| Formula | Symmetry | System | Theory | Remark | Result | measured |
|---|---|---|---|---|---|---|
| Ba2TaVN6 | Amm2 | - | r2SCAN | - | average nearest-neighbor distance around Ta (CN = 4) 1.922 Å | - |
| PdNi2InSb | P3m1 | - | MACE-MPA-0 (machine-learned potential) | - | mean atomic volume 16.8 Å³/atom | - |
| RbCaSbI6 | P312, no. 149 | +1.5% biaxial strain parallel to (0001) | r2SCAN | without LO-TO splitting | top zone-centre optical mode 179 cm-1 | - |
| NaC2O2 | C2/m | - | r2SCAN | without LO-TO splitting | top zone-centre optical mode 1836 cm-1 | - |
| copper indium tin antimonide Cu2InSnSb2 | R3m, no. 160 | - | PET-OMat-S (machine-learned potential) | doubtful: it relaxed to a cell whose proportions differ from the given one's by over 8% | E_f 0.04 eV per atom | - |
| Y-Ag-Zn-Al compound YAgZnAl2 | I4mm, no. 107 | at the lattice parameters of YCuZnAl2 | PBEsol | - | frequency of the lowest Γ-point optical mode (negative values denote imaginary frequencies) 104.3 cm-1 | - |
| GeS2-II | - | - | HSE06 | - | calculated band gap 3.56 eV | GeS2 (amorphous): optical gap 3.07 eV (298 K, Tauc gap) |
| AgAuBr2Cl2 | P-1, no. 2 | -3% biaxial strain parallel to (001) | HSE03 | - | calculated band gap 1.18 eV | - |
| silver copper antimonide AgCuSb2 | Amm2, no. 38 | - | PBEsol | - | bulk modulus K 65 GPa | - |
| zinc telluride ZnTe | - | 6 GPa | Stillinger-Weber (force field) | - | mean atomic volume 26.0 Å³/atom | ZnTe (F-43m) at ambient pressure: volume 28.22 Å³/atom (diffraction) |
| tungsten phosphide WP | I4_1md, no. 109 | - | optB88-vdW | - | mean atomic volume 14.8 Å³/atom | WP (Pnma): volume 14.39 Å³/atom (diffraction) |
| potassium iridium oxide KIrO2 | P6_3/mmc, no. 194 | - | PBEsol | - | bulk modulus K 130 GPa | - |